## hexagonal Mn3Fe3Sn2 (No. 187), (0001) in-plane biaxial strain of -1.5%
DFT-PBE results
average volume per atom: 14 Å3/atom

## trigonal Al6N5P (No. 156)
DFT-PBEsol results
lattice parameter a: 3.203 angstrom
c lattice constant: 15.86 angstrom
mass density: 3.098 g/cc
average nearest-neighbor distance: 1.932 angstrom

## hexagonal WRu (No. 187)
SCAN results
near-Fermi-level density of states (DOS, window half-width ≈ 0.2 eV): 0.711 states/eV per atom
Fermi-surface average of vF: 5.524 10⁵ m/s

## tetragonal Zr2Ag (No. 139)
DFT-PBEsol results
remark: without LO-TO splitting
highest optical phonon frequency at Γ: 199 cm-1

## monoclinic TiSiP2I2 (No. 6), under 2 GPa pressure
r²SCAN+D3(BJ) results
average volume per atom: 24 Å3/atom

## B2 LaHg
RPBE results
near-Fermi-level density of states (DOS, window half-width ≈ 0.2 eV): 1.405 states/eV per atom
Fermi-surface average of vF: 3.277 10⁵ m/s

## tetragonal NiRu2 (No. 139)
MACE-MPA-0 (machine-learned potential) results
E_form: 0.1 eV/atom

## orthorhombic PtNiSi2 (No. 31)
DFT-PBE results
E_form: -0.6 eV/atom

## tetragonal SrBaZr2O6 (No. 123)
DFT-PBE results
remark: without LO-TO splitting
highest optical phonon frequency at Γ: 763 cm-1

## orthorhombic YSc2N3 (No. 71), +1% axial strain along [100] at fixed cross-section
SevenNet-l3i5 (machine-learned potential) results
remark: without LO-TO splitting
highest optical phonon frequency at Γ: 546 cm-1

## tetragonal Co4Al3Fe (No. 123)
MACE-MPA-0 (machine-learned potential) results
G_VRH: 107.1 GPa
Young's modulus (Voigt–Reuss–Hill average): 268.2 GPa
c11: 278.8 GPa
c12: 132.8 GPa
c13: 128.4 GPa
c33: 289.2 GPa

## hexagonal TiW3C2 (No. 194), using the HfW3C2 cell parameters
DFT-PBE results
near-Fermi-level density of states (DOS, window half-width ≈ 0.4 eV): 0.809 states/eV per atom

## hexagonal Ge3Si (No. 187), +2% axial strain along [0001] at fixed cross-section
DFT-PBEsol results
remark: without LO-TO splitting
highest optical phonon frequency at Γ: 436 cm-1

## ZrHfInC (P-6m2)
PET-OMat-S (machine-learned potential) results
E_form: -0.7 eV/atom

## hexagonal Li6BSi2 (No. 189), using the Ti6BSi2 cell parameters
DFT-PBE results
near-Fermi-level density of states (DOS, window half-width ≈ 0.2 eV): 0.464 states/eV per atom

## orthorhombic HfTaNbN3 (No. 44)
DFT-PBEsol results
lattice parameter a: 3.108 angstrom
b-axis length: 4.394 angstrom
c lattice constant: 9.496 angstrom
mass density: 12.66 g/cc
average nearest-neighbor distance: 2.182 angstrom

## trigonal Ga2AlN3 (No. 156), P3m1-type order, 17% pairs of dissimilar atoms
PET-OMAD-S (machine-learned potential) results
energy relative to the P3m1 ordering with 33% unlike pairs: -0.190 meV atom⁻¹

## hexagonal WMoSe4 (No. 187), +2% biaxial strain parallel to (0001), zero out-of-plane strain
GLLB-SC results
CBM effective mass: 0.65 m_0

## cubic Eu3Ga3Sn4 (No. 220)
PBE+U results
average volume per atom: 27 Å3/atom

## indium monoarsenide, (001) in-plane biaxial strain of -3%
MACE-MPA-0 (machine-learned potential) results
lowest Γ-point phonon frequency excluding acoustic modes (imaginary reported as negative): 208.8 cm-1

## Ti4TaW3C4 (Cm)
DFT (r2SCAN) results
E_form: -0.5 eV/atom

## tetragonal Al2GaBAs4 (No. 111), (001) in-plane biaxial strain of -1.2%
DFT-PBEsol results
strain energy: 2.554 meV atom⁻¹
⟨σ∥⟩ (tension positive): -1.702 GPa

## cubic MnPdNiIn (No. 216)
DFT-PBEsol results
total magnetic moment per atom: 1.0 μB/atom

## orthorhombic GeSi5 (No. 44)
HSE06@PBE results
theoretical band gap: 1.1 eV

## Al4TeSeS2, freestanding sheet
HSE06@PBE results
theoretical band gap: 2.1 eV

## hexagonal TaAl (No. 187)
DFT-PBE results
remark: without LO-TO splitting
highest optical phonon frequency at Γ: 326 cm-1

## rhombohedral GaAlO3 (No. 161), +2.4% axial strain along [0001] at fixed cross-section
PBE+D3(BJ) results
theoretical band gap: 3.7 eV
measured: GaAlO3 (alloy, R-3c): band gap 6.45 eV (film, XPS energy-loss onset)

## trigonal Zn6S5Se (No. 156)
HSE06@PBE results
theoretical band gap: 2.7 eV

## NiWO4 (P2/c), no spin
DFT (r2SCAN) results
average volume per atom: 10 Å3/atom
measured: NiWO4 (P2/c): volume 10.65 Å³/atom (diffraction)

## orthorhombic PtSi (Pnma)
DFT-PBEsol results
E_form: -0.7 eV/atom
measured: formation enthalpy -120 kJ/mol, or -0.62 eV/atom (298.15 K)

## body-centered cubic elemental lead
DFT-PBEsol results
remark: doubtful: the cell is unstable against strain in DFT
c11: 31.34 GPa
c12: 53.95 GPa
c44: 20.52 GPa

## tetragonal SrTi2Si2 (No. 99)
PET-OMat-S (machine-learned potential) results
lowest Γ-point phonon frequency excluding acoustic modes (imaginary reported as negative): 80.50 cm-1